## ZrGe2C3 [Imm2]
GGA-PBEsol results
remark: without LO-TO splitting
highest phonon wavenumber at q = 0 (without LO–TO splitting): 706 cm⁻¹

## V5Mo2 [I4/mmm], at p = 10 GPa
GGA-PBEsol results
remark: without LO-TO splitting
highest phonon wavenumber at q = 0 (without LO–TO splitting): 317 cm⁻¹

## Nb2Pt [I4/mcm], at p = 3 GPa
r²SCAN results
remark: without LO-TO splitting
highest phonon wavenumber at q = 0 (without LO–TO splitting): 271 cm⁻¹

## CuCdAlS3 [Cm], (001)-plane biaxial strain: +2%
GGA-PBEsol results
remark: without LO-TO splitting
highest phonon wavenumber at q = 0 (without LO–TO splitting): 456 cm⁻¹

## Ba2BiSb2 [Immm]
optB88-vdW results
remark: without LO-TO splitting
highest phonon wavenumber at q = 0 (without LO–TO splitting): 116 cm⁻¹

## NbRhPtCu [I-4m2]
GGA-PBEsol results
remark: without LO-TO splitting
highest phonon wavenumber at q = 0 (without LO–TO splitting): 208 cm⁻¹

## rhombohedral barium bismuthate, [1-100]–[0001] shear strain: +1.12%
GGA-PBEsol results
remark: doubtful: the cells may differ in a second way, such as a distortion that only some of them made, so their differences needn't come from the stated change; without LO-TO splitting
highest phonon wavenumber at q = 0 (without LO–TO splitting): 483 cm⁻¹
experimental value: unstrained BaBiO3 (monoclinic distorted perovskite, C2/m): highest zone-centre phonon 570 cm⁻¹ (Raman scattering)

## Ir2PtCuAl4 [C222]
HSE results
remark: without LO-TO splitting
highest phonon wavenumber at q = 0 (without LO–TO splitting): 481 cm⁻¹

## BaZnIn3 [I4mm]
GGA-PBEsol results
remark: without LO-TO splitting
highest phonon wavenumber at q = 0 (without LO–TO splitting): 176 cm⁻¹

## Y3ScO [Pm-3m]
GGA-PBEsol results
remark: without LO-TO splitting
highest phonon wavenumber at q = 0 (without LO–TO splitting): 328 cm⁻¹

## Mg2HgI4 [R-3m]
r2SCAN+rVV10 results
remark: without LO-TO splitting
highest phonon wavenumber at q = 0 (without LO–TO splitting): 294 cm⁻¹

## ordered Sr2Cd0.5Hg0.5As2 [Cm], (001)-plane biaxial strain: -0.5%
PET-OMat-S (machine-learned potential) results
remark: without LO-TO splitting
highest phonon wavenumber at q = 0 (without LO–TO splitting): 169 cm⁻¹

## Y3PSe2 [P-3m1]
GGA-PBEsol results
remark: without LO-TO splitting
highest phonon wavenumber at q = 0 (without LO–TO splitting): 311 cm⁻¹

## Sc2InSb [R-3m]
r²SCAN results
remark: without LO-TO splitting
highest phonon wavenumber at q = 0 (without LO–TO splitting): 227 cm⁻¹

## Ir2ZnGa [P4/mmm]
SevenNet-0 (machine-learned potential) results
remark: without LO-TO splitting
highest phonon wavenumber at q = 0 (without LO–TO splitting): 235 cm⁻¹

## Al2PAs [P-4m2], at 1 GPa
GGA-PBEsol results
remark: without LO-TO splitting
highest phonon wavenumber at q = 0 (without LO–TO splitting): 421 cm⁻¹

## PdV [Pm-3m]
GGA-PBEsol results
remark: without LO-TO splitting
highest phonon wavenumber at q = 0 (without LO–TO splitting): 168 cm⁻¹

## ordered Cd0.4Hg0.4Zn0.2Se [R3m], (10-10)-plane biaxial strain: -1.2%
PET-OMat-S (machine-learned potential) results
remark: without LO-TO splitting
highest phonon wavenumber at q = 0 (without LO–TO splitting): 208 cm⁻¹

## ordered PbSe0.6Te0.4 [Immm], at p = 2 GPa
GGA-PBEsol results
remark: without LO-TO splitting
highest phonon wavenumber at q = 0 (without LO–TO splitting): 144 cm⁻¹

## CsPdH3 [P6_3/mmc]
DFT-LDA results
remark: without LO-TO splitting
highest phonon wavenumber at q = 0 (without LO–TO splitting): 1473 cm⁻¹

## ordered Cs0.5Rb0.5LiHgS2 [Cmm2]
PET-MAD-S 1.6 (machine-learned potential) results
remark: without LO-TO splitting
highest phonon wavenumber at q = 0 (without LO–TO splitting): 384 cm⁻¹

## AuPd [P-6m2]
PET-OMAD-S (machine-learned potential) results
remark: without LO-TO splitting
highest phonon wavenumber at q = 0 (without LO–TO splitting): 199 cm⁻¹

## ordered Cd0.25Hg0.75Te [I-42m], at p = 2 GPa
DFT-LDA results
remark: without LO-TO splitting
highest phonon wavenumber at q = 0 (without LO–TO splitting): 171 cm⁻¹

## ordered SrLuCuSe1.5S1.5 [Cm]
r²SCAN results
remark: without LO-TO splitting
highest phonon wavenumber at q = 0 (without LO–TO splitting): 287 cm⁻¹

## Sr2Se3 [I41md], on the lattice of Ba2Se3
GGA-PBEsol results
remark: without LO-TO splitting
highest phonon wavenumber at q = 0 (without LO–TO splitting): 248 cm⁻¹

## Co2TaSi2 [I4/mmm]
AM05 results
remark: without LO-TO splitting
highest phonon wavenumber at q = 0 (without LO–TO splitting): 585 cm⁻¹

## ordered Mg0.8Zn0.2S [R3m]
PET-MAD-S 1.6 (machine-learned potential) results
remark: without LO-TO splitting
highest phonon wavenumber at q = 0 (without LO–TO splitting): 421 cm⁻¹

## TiAlCu2 [P4/nmm]
MACE-MPA-0 (machine-learned potential) results
remark: without LO-TO splitting
highest phonon wavenumber at q = 0 (without LO–TO splitting): 291 cm⁻¹

## Cr2Mn3Al [P4/mmm], at p = 5 GPa
GGA-PBEsol results
remark: without LO-TO splitting
highest phonon wavenumber at q = 0 (without LO–TO splitting): 392 cm⁻¹

## TiNiSi [P6_3mc]
PET-OMat-S (machine-learned potential) results
remark: without LO-TO splitting
highest phonon wavenumber at q = 0 (without LO–TO splitting): 377 cm⁻¹

## ZrIrSi [Pnma]
r²SCAN results
remark: without LO-TO splitting
highest phonon wavenumber at q = 0 (without LO–TO splitting): 398 cm⁻¹

## In2AsBi [I-42d]
r²SCAN results
remark: without LO-TO splitting
highest phonon wavenumber at q = 0 (without LO–TO splitting): 206 cm⁻¹